First-principles data

At the r2SCAN level, K3CaHP2O8 (C2/m) shows an elastic shear modulus of 35 GPa and a Young's modulus of 87 GPa.
According to a hybrid's calculation of manganese's light (HSE06 ΔSCF on r²SCAN+U's structure, scaled to measurement), MgHf(BO3)2 (R-3) has an emission energy Eem of Mn²⁺ of 1.95 eV.